First-principles data

Task: estimate the r²SCAN+D4 result for Ge2O3Cl2 (R-3).
Answer: magnetic moment 0.0 μB per atom

Q: What does DFT (LDA) give for RbOH·2H<sub>2</sub>O (P4mm, no. 99) (compare: elements)?
A: The volume in LDA is 8.85 Å³ per atom and the formation energy in LDA is -1.428 eV per atom.
In the lab, RbOH(H2O)2 (phase not stated) shows a formation enthalpy of -251.73 kcal/mol, or -1.2129 eV/atom (single crystal, 298 K).

Q: What does DFT-r2SCAN give for GdMgTl (P-62m, no. 189)?
A: The volume is 26 Å³ per atom.

Q: What does DFT-r2SCAN give for Nb<sub>4</sub>Tl<sub>2</sub>C<sub>3</sub> (P-3m1, no. 164)?
A: The density is 10.01 g/cm³, the energy above competing phases is 97 meV/atom, the cohesive energy is 6.29 eV/atom and the states at Fermi level is 0.40 per eV per atom.

Q: What does DFT-r2SCAN give for ThAl<sub>3</sub> (P6<sub>3</sub>/mmc, no. 194)?
A: The shear modulus is 46 GPa and the Young's modulus is 118 GPa.

Task: estimate the r²SCAN+rVV10 result for ScNi<sub>2</sub>B<sub>2</sub> (I4/mmm, no. 139).
Answer: volume 10 Å³ per atom

Q: What does DFT-r2SCAN give for BiMnO3 (R3c)?
A: The formation energy is -1.7 eV per atom.

Task: estimate the DFT-PBE result for LiScGe (P-62m, no. 189).
Answer: density 3.93 g/cm³, energy above competing phases -49 meV/atom, cohesive energy 3.83 eV/atom and states at Fermi level 0.11 per eV per atom

Q: What does HSEsol give for Mg<sub>3</sub>ZnSe<sub>4</sub> (Pm-3m, no. 221)?
A: The volume is 20 Å³ per atom.

Task: estimate the DFT-r2SCAN result for NaMn(CN)<sub>3</sub> (R-3, no. 148).
Answer: density 2.24 g/cm³, energy above competing phases 210 meV/atom and cohesive energy 5.31 eV/atom

Q: What does DFT-HSE06 give for PbAu2Cl4 (P-1)?
A: The magnetic moment is 0.0 μB per atom.

Q: What does DFT-r2SCAN give for YFe<sub>8</sub>Ni<sub>4</sub> (I4/mmm, no. 139)?
A: The formation energy is -0.1 eV per atom.

Q: What does r²SCAN+rVV10 give for full-Heusler Cu<sub>2</sub>MnSn?
A: The density is 8.50 g/cm³, the energy above competing phases is 59 meV/atom, the cohesive energy is 3.81 eV/atom and the states at Fermi level is 0.26 per eV per atom.

Q: What does r²SCAN+rVV10 give for Hg<sub>3</sub>(BO<sub>3</sub>)<sub>2</sub> (R-3c, no. 167)?
A: The magnetic moment is 0.0 μB per atom.

Q: What does DFT-r2SCAN give for U<sub>3</sub>Ir<sub>2</sub>Si<sub>4</sub> (C2/m, no. 12)?
A: The magnetic moment is 0.0 μB per atom.

Q: What does DFT-r2SCAN give for CoFeO(PO<sub>4</sub>) (C2/c, no. 15)?
A: The calculated band gap is 0.8 eV.

Task: estimate the r²SCANh result for rhombohedral LaAlO<sub>3</sub> (R-3c, no. 167).
Answer: volume 11 Å³ per atom
Experimentally, LaAlO3 (R-3c) has a volume of 10.85 Å³/atom (diffraction).

Q: What does DFT-r2SCAN give for Ce2Pt2In (P4/mbm)?
A: The largest atomic moment is 0.81 μB, the magnetisation is 0.17 T, the size of the spin polarisation at Fermi level is 60 % and the lead of parallel spins over the best other order is 0.0 meV per magnetic atom.

Q: What does r²SCAN+U give for Zn<sub>3</sub>Al<sub>2</sub>CrO<sub>8</sub> (C2/m, no. 12)?
A: The largest atomic moment is 1.86 μB, the magnetisation is 0.00 T and the lead of parallel spins over the best other order is -7 meV per magnetic atom.

Task: estimate the r²SCAN+rVV10 result for NaBrF<sub>2</sub> (R-3m, no. 166).
Answer: formation energy -1.8 eV per atom

Task: estimate the DFT-PBE result for Fe2MoO6 (I4/mmm).
Answer: largest atomic moment 3.13 μB, magnetisation 0.00 T and lead of parallel spins over the best other order -587 meV per magnetic atom

Q: What does DFT-HSE06 give for CsBi2F7 (Fm-3m)?
A: The calculated band gap is 2.5 eV.

Q: What does r²SCAN+rVV10 give for PtZn3Al (P213)?
A: The formation energy is -0.4 eV per atom.

Task: estimate the r²SCAN+U result for BaNiF<sub>6</sub> (R-3m, no. 166).
Answer: volume 13 Å³ per atom